Calculated properties

r2SCAN gives orthorhombic Li3AgTe2 (lithium silver telluride) (Ibam) an E_f of -0.9 eV atom⁻¹.
r2SCAN predicts that monoclinic NiPtAl2 intermetallic (P21) has an E_f of -0.9 eV atom⁻¹.
r2SCAN+rVV10 predicts that rhombohedral NaAg2BiCl6 (sodium silver bismuth chloride) (R-3) has an E_f of -1.2 eV atom⁻¹.
r2SCAN+rVV10 predicts that half-Heusler LuNiSb (F-43m) has an E_f of -1.0 eV atom⁻¹.
r2SCAN predicts that trigonal GdY2Zn3 intermetallic (P-3m1) has an E_f of -0.4 eV atom⁻¹.
r2SCAN+rVV10 gives hexagonal CeRhSb (cerium rhodium antimonide) (P63/mmc) an E_f of -1.0 eV atom⁻¹.
r2SCAN+rVV10 gives hexagonal BaCuAs (barium copper arsenide) (P63/mmc) an E_f of -0.9 eV atom⁻¹.
r2SCAN predicts that rhombohedral PrPt6B2 (praseodymium platinum boride) (R-3m) has an E_f of -0.7 eV atom⁻¹.
r2SCAN gives orthorhombic BaLuSnSe (barium lutetium tin selenide) (Cmcm) an E_f of -1.4 eV atom⁻¹.
r2SCAN predicts that cubic yttrium oxide fluoride (F-43m) has an E_f of -4.2 eV atom⁻¹. In the lab, YOF (R-3m) shows a formation enthalpy of -1235 kJ/mol (powder, 298 K, oxide melt drop solution calorimetry).
r2SCAN+rVV10 predicts that orthorhombic K2Ag2ZrTe4 (potassium silver zirconium telluride) (C222) has an E_f of -0.9 eV atom⁻¹.
r2SCAN+D4 gives WOS2 (C2221) an E_f of -0.9 eV atom⁻¹.
r2SCAN gives hexagonal Pt6Tl4P (platinum thallium phosphide) (P-6m2) an E_f of -0.2 eV atom⁻¹.
r2SCAN predicts that Be (Im-3m) has an E_f of 0.1 eV atom⁻¹.
r2SCAN gives tetragonal AuZr3N2 (gold zirconium nitride) (P4/nmm) an E_f of -1.5 eV atom⁻¹.
r2SCAN gives Ca3In2O6 (C2) an E_f of -2.6 eV atom⁻¹.
r2SCAN predicts that ScNi2 (Fd-3m) has an E_f of -0.5 eV atom⁻¹. Experiment gives ScNi2 (Fd-3m) a formation enthalpy of -0.446 eV per atom (give or take 0.024, by direct synthesis calorimetry).
r2SCAN gives orthorhombic AcAl11GeO17N2 (Cmc21) an E_f of -3.0 eV atom⁻¹.
r2SCAN predicts that zincblende zinc monoxide has an E_f of -1.6 eV atom⁻¹. As measured, ZnO (P63mc) has a formation enthalpy of -348.28 kJ/mol (298.15 K).
r2SCAN predicts that cubic YMgCu4 intermetallic (F-43m) has an E_f of -0.2 eV atom⁻¹.
r2SCAN predicts that Rb3MoO4(OH) (C2) has an E_f of -2.0 eV atom⁻¹.
r2SCAN+D4 predicts that trigonal germanium(II) selenide (P-3m1) has an E_f of -0.1 eV atom⁻¹. When GeSe (Pnma) is measured, the formation enthalpy is -50.3 kJ/mol (298.15 K).
r2SCAN+rVV10 gives tetragonal SrZnSb2 (strontium zinc antimonide) (P4/nmm) an E_f of -0.7 eV atom⁻¹.
r2SCAN predicts that monoclinic Ba3Ir2Ga intermetallic (Cm) has an E_f of -0.4 eV atom⁻¹.
r2SCAN+rVV10 predicts that monoclinic Cu2P2Cl (P21/c) has an E_f of -0.4 eV atom⁻¹.
r2SCAN gives orthorhombic CaDySi2 (calcium dysprosium silicide) (Pmmn) an E_f of -0.8 eV atom⁻¹.
r2SCAN predicts that tetragonal Ba2LuCu3O6 (barium lutetium copper oxide) (P4/mmm) has an E_f of -2.1 eV atom⁻¹.
vdW-DF-cx predicts that Cd3O(OH)4 (R-3m) has an E_f of -1.1 eV atom⁻¹.
PBE gives tetragonal YZrBi intermetallic (P4/nmm) an E_f of -0.6 eV atom⁻¹.
r2SCAN predicts that alpha-gallium oxide hydroxide has an E_f of -1.7 eV atom⁻¹. Measurements on it find a formation enthalpy of -705.1 kJ/mol (powder, from solubility measurements and heat-capacity entropy).
r2SCAN+D4 predicts that rhombohedral AgSb2Te4 (R3m) has an E_f of 0.0 eV atom⁻¹.
r2SCAN predicts that CdHfO3 (R-3) has an E_f of -2.8 eV atom⁻¹.